DFT results

AlScF<sub>6</sub> in Fm-3m by r²SCAN+D3(BJ) -> ε<sub>s</sub> 5.7
PdCs<sub>2</sub>Te<sub>2</sub> in Immm by DFT-PBEsol -> ε<sub>s</sub> 10.8
HfSiSe<sub>4</sub> in I4<sub>1</sub>/amd by DFT-PBEsol (remark: doubtful) -> ε<sub>s</sub> 18.6
Sr3Ca3SnS8 in R-3m, +3% uniaxial strain along [11-20] by DFT-r2SCAN -> ε<sub>s</sub> 10.5
SnCuScS<sub>3</sub> in Ama2 by DFT-PBEsol (remark: doubtful) -> ε<sub>s</sub> 63.2
Ca3MgO4 in Cmmm, +1.6% uniaxial strain along [001] by r²SCAN+D3(BJ) -> ε<sub>s</sub> 17.9 [measured: Ca3MgO4 (alloy, Fm-3m): static permittivity = 10 (film, 15 nm, capacitance-voltage)]
Zn<sub>3</sub>PbO<sub>4</sub> in P-4m2 by BLYP (remark: doubtful) -> ε<sub>s</sub> 14.9
InCa<sub>2</sub>SbO<sub>6</sub> in C2/m, +0.8% (100) biaxial strain by DFT-r2SCAN -> ε<sub>s</sub> 35.4